Calculated properties

## MgGa₂HfO₆ (space group No. 146)
RPA@r2SCAN results
E_f: -2.76 eV per atom

## Bi₄SeS (space group No. 164), iodine substitutional on selenium, 1 in 6
vdW-DF3-opt1 results
remark: doubtful: it includes the strain energy of another functional's geometry
substitution energy: -0.58 eV

## Cu3AsTe4 (space group I-42m), neutral C interstitial, 32-atom cell, from the pure elements
SevenNet-l3i5 (machine-learned potential) results
E_form: 2.95 eV

## Au₆AgSn (space group No. 187), neutral gold-site vacancy (site 2 of 2), 24-atom cell
vdW-DF2 results
remark: doubtful
near-Fermi-level density of states (DOS, window half-width ≈ 0.4 eV): 0.278 states/eV per atom

## H4MnPO5F (space group P-1), Fe substituting for Mn, 1 in 4
LDA+U results
computed max. energy gap near EF: 2.277 eV
computed HOMO-LUMO gap: 2.277 eV

## fergusonite LaNbO4 (space group C2/c), Ir substituting for Nb, 1 in 4
vdW-DF-cx results
computed HOMO-LUMO gap: 0.000 eV

## Sr₂Au₄InGa₃ (space group No. 115), neutral gold-site vacancy (site 3 of 3), 30-atom cell, from the pure elements
vdW-DF-cx results
remark: doubtful: it includes the strain energy of another functional's geometry
E_form: 1.32 eV

## Cs₄Cl₃Br (space group No. 139), (100)-oriented surface, 10.5 Å film
r2SCAN results
specific surface energy: 0.10 J m-2

## Ga4NP2As (space group P-4m2), Si substituting for As, 1 in 4
LDA results
remark: doubtful
total magnetic moment per cell: 0.001 μ_B
largest single-site spin moment (m_max): 0.000 μ_B

## Sn₇ZnO₈ (space group No. 38), neutral tin-site vacancy (site 5 of 5), 32-atom cell, from the pure elements
r2SCAN+D3(BJ) results
E_form: 2.93 eV

## MgY3N (space group R-3c), (10-10) surface, 3.9 Å film
BEEF-vdW results
near-Fermi-level density of states (DOS, window half-width ≈ 0.2 eV): 1.224 states/eV per atom

## MoRh₂Co (space group No. 25)
r2SCAN results
computed energy gap: 0.00 eV

## Mg₂BiPO₆ (space group No. 63)
GW (G₀W₀@r2SCAN) results
computed max. energy gap near EF: 5.573 eV
computed HOMO-LUMO gap: 5.573 eV

## YSc2Rh3 (space group P4/mmm), neutral Rh vacancy (13-fold site), 24-atom cell
r2SCAN results
average outward movement of the atoms coordinating the defect site: -0.004 Å
displacement d_max of the most displaced host atom: 0.056 Å

## CuGeAsS (space group No. 160), (112̄0)-oriented surface, 7.6 Å film
LDA results
E_vac − E_CBM: 4.78 eV

## Mo3WS4Se4 (space group Pm)
B3PW91 results
strong-absorption edge at α = 10 × 10⁴ cm⁻¹: 2.649 eV
reflectance at 589 nm: 33.38 %
RI at 589 nm: 3.737
optical extinction coefficient at a wavelength of 589 nm: 0.000
RI at 193 nm: 2.572
optical extinction coefficient at a wavelength of 193 nm: 2.563

## La₃FeGa₃Ge₂ (space group No. 189), (101̄0)-oriented surface, 6.2 Å film
HSE06 results
near-Fermi-level density of states (DOS, window half-width ≈ 0.2 eV): 0.576 states/eV per atom

## BaSi2 (space group P4332), Pd substituting for Si, 1 in 16
r2SCAN+rVV10 results
computed HOMO-LUMO gap: 0.000 eV

## Y2RhPt5 (space group Pbam), neutral Pt vacancy (site 1 of 3), 32-atom cell, from the pure elements
PBEsol results
E_form: 1.86 eV

## In₂Al₂AsSb₃ (space group No. 6), neutral arsenic on the aluminum site (next to 1 As and 3 Sb), 32-atom cell, from the pure elements
OFR2 results
remark: doubtful: it includes the strain energy of another functional's geometry
E_form: 1.57 eV

## BaMg₂Au (space group No. 63), (001)-oriented surface, 16.8 Å film
PBEsol+D3 results
work function: 3.24 eV

## HfTi₃C₂N₂ (space group No. 160)
PBEsol results
C33: 508.4 GPa
C44: 207.3 GPa
νH: 0.210
vL (polycrystal): 8.370 km s⁻¹
vt (polycrystal): 5.069 km s⁻¹
Debye temperature from elastic constants: 769.6 K

## D019 Fe₃Ge
WC results
near-Fermi-level density of states (DOS, window half-width ≈ 0.2 eV): 0.777 states/eV per atom
electron spin polarization in an energy window around EF: -21.48 %
largest single-site spin moment (m_max): 2.005 μ_B
lab value: ordered moment 2 μB (hexagonal kagome, Mn3Sn type, for Fe)

## MoPb3O8 (space group Immm)
HSE06 results
near-Fermi-level density of states (DOS, window half-width ≈ 0.4 eV): 0.158 states/eV per atom

## SnPt4Se10 (space group P-3m1), neutral Pt interstitial, 45-atom cell, from the pure elements
rev-vdW-DF2 results
remark: doubtful: it includes the strain energy of another functional's geometry
E_form: 1.57 eV

## potassium hydrosulfide (space group No. 63), phosphorus substitutional on sulfur, 1 in 8
SCAN results
remark: doubtful: it includes the strain energy of another functional's geometry
substitution energy: 2.72 eV

## RbK2Bi (space group P-6m2), (11-20) surface, 9.3 Å film
r2SCAN results
average nearest-neighbor distance ⟨dNN⟩: 3.571 Å
slab thickness between the outermost nuclei: 6.871 Å
smallest interatomic separation: 3.432 Å

## Ba4Pd3 (space group I-43d), Ni substituting for Pd, 1 in 12
PET-OMat-S (machine-learned potential) results
substitution energy: 1.53 eV

## TiIrCo₄ (space group No. 216), rhodium substitutional on cobalt, 1 in 16
AM05 results
remark: doubtful: it includes the strain energy of another functional's geometry
substitution energy: 0.51 eV

## Sn₂Si₉C (space group No. 156), cobalt substitutional on silicon (site 6 of 9), 1 in 27
HSE06 results
substitution energy: 2.25 eV

## zinc-blende indium antimonide, cobalt substitutional on indium, 1 in 16
r2SCAN results
remark: doubtful: the moment doesn't fit the electron count, so bands are partly filled on this k-mesh
total magnetic moment per cell: 2.889 μ_B
largest single-site spin moment (m_max): 2.144 μ_B

## L11 PdAg
r2SCAN results
cell length a: 2.831 Å
unit-cell parameter c: 13.78 Å